In3Al3As2N3Sb (Cm); HSE06; calculated E_gap 0.0 eV
AsSeCl (C2/m), under 3 GPa; rVV10; calculated E_gap 0.9 eV
Na2SiTeO6 (R3); r2SCAN; calculated E_gap 4.1 eV
Cu2ZnI4 (I-42m), -1% axial strain in the [100] direction; HSE06; calculated E_gap 3.1 eV [experiment: Cu2ZnI4 (I-42m): band gap = 3.1 eV (film, optical absorption)]
CaBeSi2N4 (I-4); HSE06; calculated E_gap 4.4 eV
wurtzite ZnS (P63mc), +3% shear strain between [0001] and [11-20]; HSE06; calculated E_gap 3.4 eV [experiment: unstrained ZnS (2H, P63mc): band gap = 3.91 eV (2 K, gap at Gamma)]
InGa5As6 (Pmm2), keeping the InGa5P6 lattice; HSE06; calculated E_gap 1.8 eV
WTiS3Te (P3m1); HSE03; calculated E_gap 0.0 eV
ordered Hg0.5Zn0.5S0.5Se0.5 (P3m1); r2SCAN; calculated E_gap 0.3 eV
HfCuGa2 (P4/mmm); BLYP; calculated E_gap 0.0 eV
SnHgSe2 (R3m); TPSS; calculated E_gap 0.4 eV
GaAl5Sb5As (Cm); PBEsol; calculated E_gap 0.8 eV
Zr3GeO8 (I-42m), [001]–[110] shear strain: +0.75%; HSE06; calculated E_gap 5.7 eV
LiAgGa2Te4 (I-42m); DD-PBE0+SOC; calculated E_gap 0.7 eV
ordered Cd0.4Mg0.6S0.2Se0.8 (R3m); HSE06; calculated E_gap 2.3 eV
LiLa2O3H (Immm); DD-PBE0+SOC; calculated E_gap 3.5 eV